N12 run on Ba1 H1 Li1 O1 (No. 129), neutral v(O) defect, 32-atom simulation cell, with respect to the elemental phases (remark: doubtful: it includes the strain energy of another functional's geometry) finished: defect formation enthalpy ΔH_f = 6.16 eV
r²SCAN+rVV10 run on A15 Cr, Ru(Cr) defect (12-fold site), 1-in-32 replacement (remark: doubtful: it includes the strain energy of another functional's geometry) finished: ΔE_sub = -0.01 eV
mBEEF run on Fe1 Mn1 Ta2 (No. 225) finished: net magnetic moment μ = 0.28 μB/atom
HSEsol+SOC run on HfZrBi (I4mm) finished: mean density of states in a window of roughly ±0.2 eV centred on E_F = 0.756 states/eV per atom, Fermi-surface average of v_F = 3.002 10⁵ m/s
PET-OMat-S (machine-learned potential) run on Co7 Fe1 Ni4 (No. 8), Mn(Ni) defect (next to 3 Co, 2 Fe and 7 Ni), 1-in-12 replacement finished: ΔE_sub = 0.13 eV
DFT-HSE06 run on Cd1 S1 (No. 59), (010)-oriented surface, film thickness 6.4 Å finished: average nearest-neighbor distance = 2.501 Å, z_max − z_min of the slab's atomic positions = 4.192 Å, separation of the closest pair of atoms = 2.470 Å
DFT-HSE06 run on CdSnPAs (I212121) finished: calculated width of the largest electronic gap close to E_F = 0.696 eV, calculated E_LUMO − E_HOMO = 0.696 eV
DFT-PBEsol run on Ba1 Fe1 O9 Sn2 Sr2 (No. 164) (remark: doubtful: the cell and its end members may not have kept one structure) finished: mixing enthalpy with respect to P-3m1 Sr3FeSn2O9 and P-3m1 Ba3FeSn2O9 = 0.988 meV/atom
DFT-HSE06 run on Ru6 Ti5 W1 (No. 71) finished: mean density of states in a window of roughly ±0.4 eV centred on E_F = 0.389 states/eV per atom
r²SCAN+rVV10 run on Sc3AsTe (P21/m), (010) surface, 5.9 Å film finished: workfunction = 3.40 eV
optPBE-vdW run on Cu3 Hf5 (No. 123), neutral Hf(Cu) defect (13-fold site), supercell of 32 atoms finished: mean density of states in a window of roughly ±0.4 eV centred on E_F = 0.805 states/eV per atom
DFT-PBEsol run on Ru1 Si1 Zn2 (No. 194) finished: isotropic shear modulus μ (Hill approximation) = 53.56 GPa, modulus of elasticity (Hill average) = 143.8 GPa, elastic modulus C11 = 248.0 GPa, elastic modulus C12 = 175.4 GPa, elastic modulus C13 = 84.27 GPa, elastic modulus C33 = 212.3 GPa
PET-MAD-S 1.6 (machine-learned potential) run on Si1 W1 Zr1 (No. 62) finished: lowest zone-center optical phonon frequency (negative if imaginary) = 111.9 cm-1
DFT-PBEsol run on Ca3 P1 Sb2 (No. 173) finished: atomic volume = 28.9 Å^3/atom
HSE12 run on Tc2P3, (100) film, about 10 Å thick, with As for the outermost P finished: calculated energy band gap = 0.00 eV
DFT-PBEsol run on Al1 Ga2 O6 Sc1 (No. 15), (001)-oriented surface, film thickness 5.2 Å finished: valence band maximum below the vacuum level = 7.03 eV
r²SCAN+rVV10+SOC run on Cd5 S2 Te4 Zn1 (No. 1), I(Te) defect (site 3 of 4), 1-in-8 replacement finished: calculated width of the largest electronic gap close to E_F = 0.874 eV, calculated E_LUMO − E_HOMO = 0.000 eV
DFT-PBEsol run on Co2 Cs1 Se2 (No. 139) finished: lattice parameter a = 3.836 Å, unit cell dimension c = 14.21 Å [experiment: a = 3.842, c = 15.041 Å (100 K, neutron powder diffraction)]
vdW-DF-cx run on Hf1 Pt2 S6 (No. 148), Bi(Hf) defect, 1-in-4 replacement (remark: doubtful: the moment doesn't fit the electron count, so bands are partly filled on this k-mesh) finished: calculated width of the largest electronic gap close to E_F = 0.427 eV, calculated E_LUMO − E_HOMO = 0.000 eV
DFT-r2SCAN run on YAg2GaAl (P4/nmm), (100) surface, 8.3 Å film finished: workfunction = 4.12 eV
DFT-HSE06 run on Ga3Al2P3Sb2 (Cm), As substituting for P (site 2 of 2), 1 in 9 finished: ΔE_sub = 0.08 eV
DFT-HSE06 run on ordered ZnS0.2Se0.4Te0.4 (No. 8), (010)-oriented surface, film thickness 4.1 Å finished: calculated energy band gap = 3.42 eV
vdW-DF2 run on GeO2 (Pnma), Ga substituting for Ge, 1 in 8 finished: calculated width of the largest electronic gap close to E_F = 2.683 eV, calculated E_LUMO − E_HOMO = 0.000 eV [experiment: undoped GeO2 (rutile, P42/mnm): band gap 4.68 eV (10 K, optical absorption)]
DFT-r2SCAN run on Co1 Fe1 Ga2 Hf2 Ir2 (No. 115) finished: mean density of states in a window of roughly ±0.4 eV centred on E_F = 0.230 states/eV per atom, degree of spin polarisation around E_F = 17.72 %, largest local spin magnetic moment μ_spin = 1.357 μB